B2 Ba1 F8 (space group P-3m1)
functional: hybrid DFT (HSE06)
calculated smallest direct gap: 10.15 eV

Co1 Fe6 (space group R-3m), at 1.5 gigapascals
functional: MACE-MPA-0 (machine-learned potential)
volume: 11.7 Å³/atom

cadmoselite (cadmium(II) selenide), +4.5% [0001]/[11-20] shear strain
functional: hybrid DFT (HSE06)
calculated smallest direct gap: 1.460 eV
hole mass (harmonic mean over directions): 0.311 m_e
energy relative to the unstrained cell: 2.568 meV/atom
shear stress: 0.629 GPa
experimental value: unstrained CdSe (P63mc): hole mass 0.6 m_e (density-of-states); unstrained CdSe (hexagonal, P63mc): band gap 1.74 eV

Co1 Ni1 Pd2 (space group P-6m2)
functional: SevenNet-l3i5 (machine-learned potential)
bulk modulus: 172 GPa

As4 Ca1 Sr1 (space group C2/m)
functional: AM05
remark: doubtful: it includes the strain energy of another functional's geometry
formation energy: -0.62 eV/atom

C2 Se1 Te1 Zr4 (space group P-6m2)
functional: SevenNet-l3i5 (machine-learned potential)
formation energy: -1.05 eV/atom

C4H12CdI2N4S4 (space group Fdd2)
functional: DFT-PBEsol
remark: doubtful: it includes the strain energy of another functional's geometry
formation energy: -0.24 eV/atom

Mg4 S3 Te3 Zn2 (space group P3m1)
functional: DFT-PBEsol
calculated band gap: 1.35 eV

Cu2ZnZrSe4 (space group Fmm2)
functional: DFT-PBEsol
volume: 22.6 Å³/atom

caesium lead iodide (space group Cmcm), (001)-plane biaxial strain: +0.8%
functional: DFT-PBEsol
calculated smallest direct gap: 2.271 eV

Ca1 O1 Te1 Zn1 (space group P6_3mc)
functional: hybrid DFT (HSE06)
calculated band gap: 2.53 eV

neon (space group Fm-3m)
functional: HSEsol
remark: doubtful: the result may owe much to the strain of another method's geometry
calculated smallest direct gap: 14.78 eV
hole mass (harmonic mean over directions): 5.561 m_e
experimental value: Ne (Fm-3m): band gap 21.58 eV (at an unstated temperature, by optical transmission, on a film)

Ca2Y3ScO8 (space group Cm)
functional: MACE-MPA-0 (machine-learned potential)
volume: 13.9 Å³/atom

anatase titania (space group I4_1/amd), +2.25% [001]/[100] shear strain
functional: BLYP
hole mass (harmonic mean over directions): 1.521 m_e
energy relative to the unstrained cell: 1.021 meV/atom
shear stress: 1.065 GPa
experimental value: unstrained TiO2 (anatase, I41/amd): hole mass 0.8 m_e

B2 Ti3 Zr1 (space group P-1), (100)-plane biaxial strain: -1.5%
functional: PET-MAD-S 1.6 (machine-learned potential)
volume: 13.9 Å³/atom

Al1 Ga1 In1 Ir2 Pd1 Ta3 (space group Pm), +1.5% [001] uniaxial strain, lateral dimensions fixed
functional: DFT-PBEsol
density of states within about 0.2 eV of the Fermi level: 0.456 states/eV per atom
energy relative to the unstrained cell: 3.332 meV/atom
uniaxial stress, positive in tension: 4.707 GPa

Mg2 Mn1 O6 W1 (space group P2_1/c), ferromagnetic (001) sheets with alternating magnetization
functional: SCAN
largest spin moment on one atom: 4.421 μB

Mn1 Te4 Ti1 (space group C2/m), at 8 gigapascals
functional: hybrid DFT (HSE06)
density of states within about 0.2 eV of the Fermi level: 0.274 states/eV per atom
spin polarisation near the Fermi level: 50.82 %
largest spin moment on one atom: 3.856 μB

I2 O1 Te1 (space group P2_1/c), at 1 gigapascals
functional: HSE06+D3(BJ)
calculated band gap: 1.31 eV

Ba2AgSbO6 (space group I4/m), +2.4% uniaxial strain along [001]
functional: HLE17
calculated smallest direct gap: 1.027 eV

Co2 Fe1 Mn1 Ni4 (space group Pmm2)
functional: DFT-PBEsol
volume: 10.7 Å³/atom

La6TiNbBi10 (space group P-31m), -0.5% biaxial strain in the (0001) plane
functional: DFT-PBEsol
volume: 28.5 Å³/atom

Ge1 Rb2 Se4 Zn1 (space group P4_2/mcm)
functional: PBEsol+D3(BJ)
remark: doubtful: it includes the strain energy of another functional's geometry
energy relative to the I-42m order: 99.08 meV/atom

Al1 Cl6 Pd1 (space group P-1)
functional: DFT (r2SCAN)
remark: doubtful: the average over energy may be far from the value at the Fermi level itself, and can even change the other way
density of states within about 0.2 eV of the Fermi level: 0.655 states/eV per atom

L12 trinickel aluminide
functional: BEEF-vdW
elastic Debye temperature: 493.0 K
experimental value: Debye temperature 360 K (X-ray diffraction)

Mg7 O8 Zn1 (space group R-3m)
functional: mBJ
mean electron effective mass: 0.61 m_e

Mg4 S1 Se6 Sn4 Te1 (space group Cm)
functional: DFT-PBEsol
mean electron effective mass: 0.25 m_e

chalcopyrite cadmium silicon diarsenide (space group I-42d), ε_[001] = -2%, uniaxial
functional: DFT (r2SCAN)
hole mass (harmonic mean over directions): 0.160 m_e
energy relative to the unstrained cell: 1.522 meV/atom
uniaxial stress, positive in tension: -0.940 GPa

Cu1 Ga1 O1 Se1 (space group P3m1), at 7.5 gigapascals
functional: DFT (r2SCAN)
volume: 15.7 Å³/atom

Ag1 Au1 Mo16 (space group C2/m)
functional: PET-MAD-S 1.6 (machine-learned potential)
remark: without LO-TO splitting
highest zone-center phonon frequency: 267 cm-1

Al2 Mn1 (space group P4/mmm)
functional: optPBE-vdW
density of states within about 0.2 eV of the Fermi level: 0.526 states/eV per atom
mean Fermi velocity: 3.978 10⁵ m/s
spin polarisation near the Fermi level: -12.21 %
shear modulus (Hill average): 70.97 GPa
Young's modulus (Hill average): 171.6 GPa
elastic constant C11: 222.0 GPa

EuHg (space group Pm-3m), started as CsCl type
functional: DFT-PBEsol
volume: 27.4 Å³/atom
experimental value: volume 29.21 Å³/atom (diffraction)